[DFT (PBEsol)] Li2 Se2 Sr1 (P-3m1): c13 = 23.74 GPa, c33 = 77.72 GPa, c44 = 29.79 GPa, Voigt-Reuss-Hill Poisson ratio ν_VRH = 0.219, longitudinal sound speed in the polycrystalline material = 4.447 km s⁻¹, polycrystalline transverse sound velocity = 2.667 km s⁻¹
[r2SCAN meta-GGA] InGa2N2As (Imm2): average DOS within approximately ±0.2 eV of the Fermi level = 0.171 states/eV per atom
[DFT (PBEsol)] AlB2 (P6/mmm): mean atomic volume = 8 Å3/atom
[SevenNet-0 (machine-learned potential)] Bi1 Fe2 O8 Sb1 (Immm), +1.6% axial strain in the [100] direction (remark: without LO-TO splitting): highest optical phonon frequency at Γ = 648 cm-1
[WC] C6 K2 Ru1 Ti1 (Fm-3m): average DOS within approximately ±0.2 eV of the Fermi level = 0.472 states/eV per atom
[optB88-vdW] K1 La1 Te2 (R-3m): VRH shear modulus G = 16.88 GPa, Hill Young's modulus EH = 41.89 GPa, c11 = 54.91 GPa, c12 = 15.01 GPa, c13 = 17.02 GPa
[SCAN] As1 Ni3 Zn2 (R-3m) (remark: doubtful: it includes the strain energy of another functional's geometry): formation energy = -0.2 eV atom⁻¹
[PET-MAD-S 1.6 (machine-learned potential)] Ag3 Se2 Ta1 Te2 (Cmm2): bulk modulus = 19 GPa
[DFT (PBEsol)] Ga1 Rh1 Ru1 Zr1 (F-43m): mass density = 10.03 g/cm³, avg. NN distance rNN = 2.697 angstrom, unit cell dimension a = 6.229 angstrom, mean bond length between the Rh site and its 8 nearest neighbours = 2.697 angstrom
[HSE06 hybrid DFT] Sc6InAlN8 (R3m): calculated smallest valence-to-conduction band gap at the same k-point = 2.274 eV
[r2SCAN meta-GGA] Au3 Cu1 Mn2 (P4/mmm): net spin moment = 0.0 Bohr magnetons per atom
[PET-OMAD-S (machine-learned potential)] Be1 Ca3 N2 O1 (P4/mmm): c44 = 26.46 GPa, Voigt-Reuss-Hill Poisson ratio ν_VRH = 0.282, longitudinal sound speed in the polycrystalline material = 7.360 km s⁻¹, polycrystalline transverse sound velocity = 4.056 km s⁻¹, elastic Debye temperature θD = 558.8 K
[DFT (PBEsol)] Pt1 Si2 (Pnnm): average DOS within approximately ±0.4 eV of the Fermi level = 0.325 states/eV per atom, highest phonon frequency at q = 0 for the cell used in the calculation = 444.1 cm-1
[vdW-DF-cx] Cu1 Zn2 (P4/nmm), -2.4% equibiaxial strain in (001): calculated VBM–CBM gap = 0.0 eV
[rev-vdW-DF2] Pt3 S2 Se2 Te2 (P3m1): mean atomic volume = 22 Å3/atom
[DFT (PBEsol)] Pb1 Ti2 (P63/mmc) (remark: without LO-TO splitting): highest optical phonon frequency at Γ = 265 cm-1
[r2SCAN meta-GGA] Cd1 Hg1 S4 Zn2 (R3m): CBM effective mass = 0.14 mₑ
[DFT (PBEsol)] Cl6 Hf1 Rb2 (R-3): formation energy = -2.0 eV atom⁻¹
[r2SCAN meta-GGA] Co1 Ga1 Ge1 (F-43m): average DOS within approximately ±0.2 eV of the Fermi level = 0.623 states/eV per atom, mean magnitude of the group velocity on the Fermi surface = 6.125 10⁵ m/s, direction-averaged Drude plasma frequency = 6.729 eV, directionally averaged resistivity–mean free path product = 7.199 10⁻¹⁶ Ω m²
[PET-OMAD-S (machine-learned potential)] As1 Ga1 (P42/mnm): average lattice thermal conductivity at 300 K = 15.24 W/m-K, lattice contribution to the thermal conductivity normal to the c axis at 300 K = 13.36 W/m-K, phonon thermal conductivity along the c-axis at 300 K = 18.99 W/m-K, directionally averaged lattice thermal conductivity at 300 K without isotope scattering = 15.43 W/m-K [experimental value: As1 Ga1 (F-43m): thermal conductivity = 0.46 W/(cm K) (high resistivity), thermal conductivity = 0.46 W/(cm K) (300 K)]
[HISS] hexagonal FeGe: calculated VBM–CBM gap = 0.0 eV [experimental value: band gap = 0 eV (hexagonal kagome (CoSn type), metallic, no gap)]
[mBEEF] ordered SnSe1.25S0.75 (Cm): CBM effective mass = 0.40 mₑ
[optB88-vdW] 3R-TaSe2 (R3m): average DOS within approximately ±0.4 eV of the Fermi level = 0.676 states/eV per atom
[DFT (PBEsol)] Sc2 Se1 Te2 (Cc), under +3% shear between [010] and [001]: calculated smallest valence-to-conduction band gap at the same k-point = 0.394 eV